KNa2BO3 (Pmmn): calculated and measured properties

### Volume
| source | value | notes |
|---|---|---|
| PBE | 13.9 Å³/atom | calculated |
| r2SCAN | 13.24 Å³/atom | calculated |
| measured | 13.45 Å³/atom | diffraction |